Simulation summary

crystal, space group, system, experimental value, method, calculated band gap [eV]
α-quartz silica, No. 154, -, "band gap 9.0 eV (quartz, approximate)", PBE+D3(BJ), 5.80
indium tungsten oxide InWO3, No. 221, -, -, DFT (PBE), 0.00
calcite CaCO3, R-3c, at 4 GPa, -, r2SCAN meta-GGA, 5.79
Ta2O5, Cmmm, -, Ta2O5 (phase not stated): band gap 4.0 eV (approximate), PBE0@PBE, 4.67
tin dioxide, No. 137, -, "SnO2 (tetragonal, P42/mnm): band gap 3.6 eV", DFT (PBE), 0.97
yttrium scandium nitride YSc7N8, No. 10, "-4.5% biaxial strain in the (001) plane, other dimensions held", -, revPBE, 0.00
Ti4AlGeC2, No. 187, "+2.4% biaxial strain in the (0001) plane, other dimensions held", -, DFT (PBEsol), 0.00
Cu-Mg compound CuMg, No. 221, -, -, r2SCAN meta-GGA, 0.00
Na2PNO6, Pm, -, -, HSE06@PBE, 5.20
Rb5CuSe3, P-62m, +2% biaxial strain in the (11-20) plane, -, DFT (PBEsol), 0.30
calcium cadmium phosphide CaCd2P2, No. 164, at 3 GPa, "CaCd2P2 (P-3m1) at ambient pressure: band gap 1.58 eV (powder, photoluminescence)", DFT (PBE), 0.97
Al3P2As, No. 119, -, -, rev-vdW-DF2, 1.54